Computed values

| Crystal | Symmetry | Case | Method | Remark | Result | experimental value |
|---|---|---|---|---|---|---|
| Sr2CN2ClBr | Cm | - | r2SCAN meta-GGA | - | electron effective mass 0.46 m₀ | - |
| TaNbMo6 | P4/mmm | - | PET-OMat-S (machine-learned potential) | - | C44 78.05 GPa; Poisson's ratio (Hill) 0.322; polycrystalline longitudinal sound velocity 5.763 km s⁻¹; S-wave velocity of the polycrystalline material 2.955 km s⁻¹; Debye temperature derived from elastic moduli 388.5 K | - |
| Nb4Co3Ir | I4/mmm | -4.5% [110] uniaxial strain | PET-MAD-S 1.6 (machine-learned potential) | without LO-TO splitting | ω_max(Γ) 288 cm⁻¹ | - |
| BaNiSn3 | I4mm | - | r2SCAN meta-GGA | - | ΔH_f -0.5 eV atom⁻¹ | - |
| AuCuGa2Te2Se2 | C2 | - | PET-MAD-S 1.6+D3(BJ) (machine-learned potential) | - | S-wave velocity of the polycrystalline material 1.704 km s⁻¹; Debye temperature derived from elastic moduli 194.3 K | - |
| K3Ca2F7 | I4/mmm | - | r2SCAN+D3(BJ)-ATM | - | lowest zone-centre optic mode frequency (negative when imaginary) -38.54 cm⁻¹; mean electronic dielectric constant ε_∞ 1.958; isotropically averaged refractive index n(λ → ∞) 1.399; n_e − n_o 0.003 | - |
| Hf2ZrTiN2 | Amm2 | - | r2SCAN+D3(BJ) | - | cell volume per atom 15 Å³/atom | - |
| NbFeCoSi | F-43m | - | optB88-vdW | - | total magnetic moment per atom 0.5 Bohr magnetons per atom | - |
| In2GaTe2Se | P-3m1 | -1.5% biaxial strain in the (11-20) plane | optPBE-vdW | - | cell volume per atom 28 Å³/atom | - |
| P2Se | P21/m | - | vdW-DF3-opt2 | - | cell volume per atom 21 Å³/atom | - |
| hexagonal lanthanum oxide | - | +1.5% [1-100] uniaxial strain | mBEEF | - | cell volume per atom 16 Å³/atom | unstrained La2O3 (Ia-3): volume 18.62 Å³/atom (diffraction) |
| Na3Li2I5 | Imm2 | - | DFT (PBEsol) | - | bulk modulus B_0 16 GPa | - |
| Sr3Y4O9 | R3 | - | GAM | doubtful: it includes the strain energy of another functional's geometry | ΔH_f -2.8 eV atom⁻¹ | - |
| Ti2GeSi3 | P4/mmm | on the lattice of W2GeSi3 | DFT (PBEsol) | - | near-Fermi-level density of states (DOS, window half-width ≈ 0.4 eV) 0.852 states/eV per atom | - |
| Cs3Au2I | Immm | [001] axis strained by -3%, remaining dimensions unchanged | DFT (PBEsol) | - | lowest zone-centre optic mode frequency (negative when imaginary) 23.24 cm⁻¹ | - |
| CsLiSe | P42/mmc | - | DFT (PBEsol) | - | hole conductivity effective mass (directional harmonic mean) 1.583 m₀; C11 22.77 GPa; C12 24.99 GPa; C13 12.50 GPa; C33 31.38 GPa | - |